DFT results

formula  space group  system  functional  remark  ionization potential [eV]  experiment
Tl2O  -  N substituting for O in a sheet, 25% N  DFT (r2SCAN)  -  4.48  -
PbCd4S5(010)  C2/m, no. 12  3.9 Å film  WC  -  5.39  -
δ-GaSe  -  sheet, 3 layers  r2SCAN+rVV10  -  5.56  GaSe (P-6m2): ionisation energy 5.4 eV (ultraviolet photoemission in ultrahigh vacuum)
ScGaAlN3(010)  Imm2, no. 44  6.6 Å film  DFT (LDA)  -  4.86  -
rocksalt SrO(001)  Fm-3m, no. 225  7.7 Å film  PBE+D4  -  3.54  -
PbHgSeTe  P63mc, no. 186  sheet, 2 layers  PBE+D3(BJ)  doubtful  5.48  -
MgCd2O3(11-20)  P3m1, no. 156  7.0 Å film  DFT (r2SCAN)  -  5.74  -
InAlO3(100)  C2/m, no. 12  6.3 Å film  DFT-PBE  -  6.79  -
Ba2LaTaO6(010)  C2/m, no. 12  12.1 Å film  DFT-PBE  -  4.56  -
BN  -  (10-10) film, about 9 Å thick  PBE0@PBE  -  7.60  -
Sn2GeSe6  P-31m  sheet, 2 layers  HSE06@PBE  -  6.22  -
orthorhombic perovskite BaCeO3(001)  Pnma, no. 62  9.3 Å film  DFT-PBEsol  -  5.10  -
Mg3Cd2O5  Immm  (010) surface, 4.4 Å film  DFT-PBEsol  -  5.14  -
chalcopyrite AgInS2(110)  I-42d, no. 122  4.2 Å film  HSE06@PBE  -  6.87  -
H4MgCdO4  C2/m, no. 12  sheet, 2 layers  HSE06@PBE  -  5.38  -
Sc3Al2N5  C2/m  (100) surface, 13.2 Å film  DFT-PBEsol  -  4.07  -